Bi1 Hf2 Na1 O6 in R3 | r2SCAN+D3(BJ)-ATM | volume: 13.3 Å³/atom
O4 Pb1 Si1 in I$\bar{4}$ | DFT (r2SCAN) | volume: 17.9 Å³/atom
ordered CdSe$_{0.5}$Te$_{0.5}$ in R3m, +1% [0001] uniaxial strain | bond-order (force field) | volume: 30.8 Å³/atom
Rh2 Ta1 in Cmmm | optB88-vdW | volume: 15.2 Å³/atom
ordered ScSe$_{0.5}$Te$_{0.5}$ in R3m | hybrid DFT (HSE06) | volume: 22.8 Å³/atom
Cl3 K2 Tl1 in Immm, (100) plane strained biaxially by +1% | DFT (r2SCAN) | volume: 32.2 Å³/atom
As1 La1 O6 Pt1 in P312 | hybrid DFT (HSE06) | volume: 12.9 Å³/atom
Au1 Bi1 Pt6 in Fm$\bar{3}$m | PET-OMat-S (machine-learned potential) | volume: 17.0 Å³/atom
Ge3 P4 in Fd$\bar{3}$m | MACE-MPA-0 (machine-learned potential) | volume: 20.0 Å³/atom
Cl1 I1 Sr1 in Pnma | r2SCAN+rVV10 | volume: 30.6 Å³/atom
Ag2 Cu1 Pd1 in I4/mmm | DFT (r2SCAN) | volume: 15.3 Å³/atom
Al1 Ba1 Cd1 Ga2 in I$\bar{4}$m2 | DFT (PBEsol) | volume: 22.9 Å³/atom
Ba3 Mo1 O6 in R$\bar{3}$ | DFT (PBEsol) | volume: 17.9 Å³/atom
ordered SrZn$_{0.75}$Hg$_{0.25}$As in P1 | DFT (r2SCAN) | volume: 26.1 Å³/atom
AuCaBi in F-43m | MS0 | volume: 27.2 Å³/atom; vs experiment: volume 26.80 Å³/atom (diffraction)
Ba2 La4 O7 S1 in R3m, (0001) plane strained biaxially by +1.5% | hybrid DFT (HSE06) | volume: 21.9 Å³/atom